NiIrGeSi [Pmc21], (010)-oriented surface, 11.8 Å thick film
functional: GGA-PBEsol
work function Φ: 4.86 eV

BiSbAs2SeTe5 [Cm]
functional: PET-MAD-S 1.6+D3(BJ) (machine-learned potential)
mean atomic volume: 30.6 Å³ per atom

CdSrAs2O7 [P-1]
functional: GGA-PBEsol
mean atomic volume: 13.7 Å³ per atom

Au3CuSn4 [C2/m], (100) surface, 10.8 Å film
functional: LDA
remark: doubtful
N(E) within ~0.2 eV of E_F: 0.467 states/eV per atom

ZrTi2V2N5 [Immm]
functional: PW91
N(E) within ~0.4 eV of E_F: 0.621 states/eV per atom

β-cobalt metal, (111)-oriented surface, 6.0 Å thick film
functional: PET-OMat-S (machine-learned potential)
surface energy γ: 2.10 J/m²
experimental value: Co (Fm-3m): mean surface energy 2.282 J/m² (high temperature, near melting point)

VTaH [Fdd2]
functional: LDA
N(E) within ~0.4 eV of E_F: 0.636 states/eV per atom

CoFeB2 [Pmn21], (100)-oriented surface, 4.5 Å thick film
functional: PET-OMat-S (machine-learned potential)
surface energy γ: 3.01 J/m²

AlTiSi [Fdd2]
functional: r²SCAN
cell length a: 4.928 Å
unit cell dimension b: 8.852 Å
c-axis lattice parameter: 8.364 Å
theoretical density: 3.748 g/cc
mean nearest-neighbour (NN) spacing: 2.619 Å
average distance d_avg from Al to the 10 nearest atoms: 2.744 Å

WP (tungsten monophosphide) [I41md]
functional: GGA-PBE
mean atomic volume: 14.8 Å³ per atom
experimental value: WP (Pnma): volume 14.39 Å³/atom (diffraction)

MoWN2 [P63/mmc], neutral Mo vacancy, supercell of 32 atoms
functional: GGA-PBE
N(E) within ~0.4 eV of E_F: 0.373 states/eV per atom

Ni3Hf [P63/mmc], (0001)-oriented surface, 8.6 Å thick film
functional: GGA-PBE
calculated E_g: 0.00 eV

Ge3Si2 [R3m], P-for-Ge substitution (site 1 of 6), 5.56% P substitution
functional: LDA
calculated max. energy gap near E_F: 0.373 eV
calculated gap between the highest occupied and lowest unoccupied levels: 0.000 eV
experimental value: Si0.4Ge0.6 (alloy, amorphous): optical gap 1.53 eV (film, hydrogenated (about 10 at.% H), E04 gap (absorption 10^4 cm-1), photothermal deflection spectroscopy)

CdHgBr4 [P-4m2], Se substituting for Br (next to 2 Hg), under +0.75% of biaxial strain in the (001) plane, 1 in 16
functional: PET-OMat-S+D3(BJ) (machine-learned potential)
substitution energy: 1.77 eV

rutile VO2 [P42/mnm], neutral V vacancy, 24-atom cell
functional: GGA-PBEsol
mean outward relaxation of the nearest neighbours around the defect: 0.116 Å
maximum change in position of a host atom: 0.303 Å

AlIn4As5 [Cm], (010)-oriented surface, 4.3 Å thick film
functional: HSE06
calculated min. direct gap: 2.320 eV

scheelite strontium tungsten oxide [I41/a], N-for-O substitution, 6.25% N substitution
functional: LAK
cell spin magnetic moment: 1 Bohr magnetons
highest spin magnetic moment among all atomic sites: 0.549 Bohr magnetons

HfTe2 (hafnium(IV) telluride) [Fd-3m], (001)-oriented surface, 11.3 Å thick film
functional: r²SCAN
calculated min. direct gap: 0.299 eV

CuZnNi2 [Fm-3m], (110)-oriented surface, 8.0 Å thick film
functional: LDA
surface energy γ: 2.16 J/m²

Ti2Y2GeSi [P4mm], neutral Ti vacancy, supercell of 24 atoms
functional: LDA
mean outward relaxation of the nearest neighbours around the defect: -0.025 Å
maximum change in position of a host atom: 0.126 Å

half-Heusler SnCuMg, neutral interstitial B, supercell size: 24 atoms, reference: pure elements
functional: GGA-PBEsol
E_f: 2.84 eV

Ga5As4Sb [R3m], (11-20)-oriented surface, 8.3 Å thick film
functional: AM05
calculated min. direct gap: 1.149 eV

Cs2ClBr [R-3m]
functional: PET-OMAD-S (machine-learned potential)
remark: without LO-TO splitting
highest-frequency Γ mode without LO–TO splitting: 112 cm-1

Mg2ZnCd3O6 [Cm]
functional: GGA-PBE
remark: doubtful: it includes the strain energy of another functional's geometry
E_f: -1.51 eV atom⁻¹